First-principles data

In the lab, MnTe (NiAs type, P63/mmc) shows an ordered moment of 5 μB (for Mn). Calculations on MnTe (manganese monotelluride) in No. 129 with r2SCAN+rVV10 yield a largest atom-resolved magnetic moment of 4.19 Bohr magnetons, a magnetization of 0.00 T and an energy of the lowest non-ferromagnetic order relative to the ferromagnetic state of -340.2 meV per magnetic atom.
With r2SCAN+rVV10, we obtain for Cs2Te2 in No. 64 a mass per unit volume of 4.47 g/cm³, an E_compound − E_competing phases of 58 meV atom⁻¹ and a cohesion energy of 2.69 eV atom⁻¹.
Calculations on Hf2SbSe6 in No. 162 with r2SCAN+rVV10 yield a shear modulus G of 20 GPa and a Young's modulus of 50 GPa.
Calculations on CdCu2SiSe4 in No. 31 with an optimally tuned hybrid with spin-orbit coupling yield a calculated energy gap of 1.73 eV.
With r2SCAN+rVV10, we obtain for ilmenite-type SnTiO3 a heat of formation of -2.59 eV atom⁻¹.
When Ca3WO6 (P21/c) is measured, the formation enthalpy is -2930 kJ/mol (298 K, thermochemical tables). Calculations on Ca3WO6 in P21/c with hybrid DFT (HSE06) yield a heat of formation of -2.85 eV atom⁻¹.
Calculations on GaTi2Hf in No. 164 with DFT (r2SCAN) yield a shear modulus G of 67 GPa and a Young's modulus of 169 GPa.
Calculations on PbTa2O6 (lead metatantalate) in No. 162 with DFT (r2SCAN) yield a shear modulus G of 46 GPa and a Young's modulus of 120 GPa.